Simulation summary

crystal; symmetry; case; method; remark; result; measured
B2 AlRu; -; (110) face, 8.4 Å film; DFT (PBEsol); -; calculated energy gap 0.00 eV; bulk AlRu (Pm-3m): band gap 0 eV (metallic, no gap)
B11 CuTi; -; (100) face, 9.2 Å film; DFT (PBEsol); -; surface energy 2.27 J m-2; -
Th2S3-type Ti2O3; -; (001) face, 12.3 Å film; DFT (PBEsol); -; workfunction 3.52 eV; Ti2O3 (R-3c): work function 3.9 eV (single crystal, (10-12) face, UHV cleaved)
Ga2PAs; F-43m, cubic; neutral P_Ga defect (next to 4 P), 32-atom cell; rSCAN; doubtful; "total magnetic moment per cell 0.222 μB; maximum atom-resolved spin moment 0.027 μB"; -
Au3AgIn; P3m1; -; vdW-DF-C09; doubtful; electronic density of states near the Fermi level (within about 0.4 eV) 0.375 states/eV per atom; -
NiCo2Si6; I4/mmm, tetragonal; (100) face, 3.8 Å film; DFT (r2SCAN); -; workfunction 4.80 eV; -
α-BeBr2; -; -; rSCAN; -; calculated energy gap 5.80 eV; -
Ni2GeSi; P21, monoclinic; (100) face, 13.8 Å film; DFT-LDA; -; workfunction 4.64 eV; -
Pd2GeSi; P21/m; -; DFT (PBEsol); -; electronic density of states near the Fermi level (within about 0.2 eV) 0.251 states/eV per atom; -
famatinite-type Cu3AsSe4; -; Si_As defect, 1 in 4; DFT (PBE); -; electronic density of states near the Fermi level (within about 0.4 eV) 0.427 states/eV per atom; -
NbSiC2; P3m1, trigonal; N_C defect (site 1 of 6), 16.7% N; revPBE; -; electronic density of states near the Fermi level (within about 0.4 eV) 0.402 states/eV per atom; -
lacunar spinel GaV4S8; F-43m, cubic; (001) face, 14.4 Å film; DFT (PBEsol); -; "electronic density of states near the Fermi level (within about 0.2 eV) 0.528 states/eV per atom; spin polarisation near the Fermi level 13.12 %; maximum atom-resolved spin moment 1.104 μB"; -